Computed values

According to r2SCAN+U, Li4Ni3Ti5O16 [Cm] has a formation energy of -2.53 eV per atom.

At the r2SCAN meta-GGA level, D019 MoRh3 shows a formation energy of -0.26 eV per atom.

At the r2SCAN+rVV10 level, ZrPtSn [F-43m] shows a formation energy of -1.15 eV per atom.

According to r2SCAN meta-GGA, BaRh2Ga2 [I4/mmm] has a formation energy of -0.71 eV per atom.

According to r2SCAN+rVV10, V [Im-3m] has a formation energy of 0.00 eV per atom.

At the r2SCAN meta-GGA level, HfNi4Pd [F-43m] shows a formation energy of -0.43 eV per atom.

According to r2SCAN meta-GGA, stannite Cu2ZnGeTe4 has a formation energy of -0.23 eV per atom.

According to r2SCAN meta-GGA, YTi2O5 [Pmmn] has a formation energy of -3.43 eV per atom.

At the r2SCAN meta-GGA level, Ba4GaO [P21/m] shows a formation energy of -1.06 eV per atom.

According to r2SCAN meta-GGA, Ruddlesden–Popper Sr3V2O7 [I4/mmm] has a formation energy of -3.04 eV per atom.

At the r2SCAN+rVV10 level, InAl2N3 [Cmc21] shows a formation energy of -1.16 eV per atom.

At the r2SCAN meta-GGA level, KNbO(P2O7) [P21/c] shows a formation energy of -2.59 eV per atom.

According to HSEsol, brownmillerite-type Sr2In2O5 has a formation energy of -2.23 eV per atom.

At the r2SCAN meta-GGA level, SnV6O12 [R-3] shows a formation energy of -2.49 eV per atom.

At the r2SCAN+U level, NaCrO2 [P63/mmc] shows a formation energy of -2.26 eV per atom. In experiments on NaCrO2 (hexagonal, R-3m), the formation enthalpy is -876.5 kJ/mol (298 K).

At the r2SCAN+rVV10 level, CsLiHgTe2 [I-4m2] shows a formation energy of -0.92 eV per atom.

At the r2SCAN meta-GGA level, LaCu3Fe4O12 [Im-3] shows a formation energy of -1.58 eV per atom.

At the r2SCAN+U level, LiCrP2O7 [P21] shows a formation energy of -2.54 eV per atom.

At the r2SCAN+U level, Cu(ClO3)2 [P21] shows a formation energy of -0.14 eV per atom.

According to r2SCAN meta-GGA, tetragonal TmAgTe2 has a formation energy of -1.06 eV per atom.

According to r2SCAN meta-GGA, Tb2MgGe3 [Pnma] has a formation energy of -0.75 eV per atom.

At the r2SCAN meta-GGA level, Cr23C6-type Fe23B6 [Fm-3m] shows a formation energy of -0.12 eV per atom.

At the r2SCAN+U level, Cu3CdO4 [Pm-3n] shows a formation energy of -0.88 eV per atom.

According to r2SCAN meta-GGA, LaPtAg [Cmcm] has a formation energy of -0.81 eV per atom.

According to r2SCAN+rVV10, Pb5Bi2Te8 [P-3m1] has a formation energy of -0.41 eV per atom.

According to r2SCAN meta-GGA, NaZn2GaTe4 [I-42m] has a formation energy of -0.60 eV per atom.

According to r2SCAN+U, Mg2Ge3O8 [P63mc] has a formation energy of -2.27 eV per atom.

According to r2SCAN+rVV10, Li4Ba3As4 [Immm] has a formation energy of -1.13 eV per atom.

According to r2SCAN meta-GGA, PrRh3B [Pm-3m] has a formation energy of -0.71 eV per atom.

According to r2SCAN+rVV10, InGaSeS [P-3m1] has a formation energy of -0.67 eV per atom.

At the r2SCAN meta-GGA level, MnPdO4 [P21/c] shows a formation energy of -1.21 eV per atom.

According to r2SCAN+rVV10, sinoite (Si2ON2) has a formation energy of -1.87 eV per atom. In the lab, Si2ON2 (Cmc21) shows a formation enthalpy of -888 kJ/mol (powder, 298.15 K, Knudsen-cell mass spectrometry).